Computed values

According to r2SCAN50, TaMnIrAl (space group F-43m) (-0.75% [111] uniaxial strain) has a calculated direct band gap of 3.959 eV, an energy difference ΔE with respect to the unstrained lattice of 1.293 meV per atom and a σ_uniaxial (tensile > 0) of -3.833 GPa.
According to DFT-LDA, SO2 (space group P21) (under an applied pressure of 1.5 GPa) (remark: doubtful: it relaxed to a cell whose proportions differ from the given one's by over 8%) has a calculated direct band gap of 1.942 eV.
At the evGW0@r2SCAN level, Rb2TlI3 (space group Immm) (-1.5% equibiaxial strain in (001)) shows a calculated direct band gap of 5.645 eV.
According to HSEsol, wurtzite BeS (space group P63mc) (at 3 GPa) has a calculated direct band gap of 6.169 eV.
According to HSE, SiO2 (space group Cc) has a calculated direct band gap of 7.520 eV. As measured, SiO2 (P42/mnm) has an optical gap of 8.75 eV (single crystal, 290 K, optical absorption threshold).
According to r²SCAN, BaCu2S2 (space group P-3m1) has a calculated direct band gap of 1.236 eV. In the lab, BaCu2S2 (α, Pnma) shows a band gap of 2.3 eV.
According to GW (G0W0 from r2SCAN), Na3In2GaO6 (space group P-31m) (+2% [0001] uniaxial strain, lateral dimensions fixed) has a calculated direct band gap of 4.007 eV.
According to PBE0, Ca2CN2I2 (space group C2/m) has a calculated direct band gap of 5.826 eV.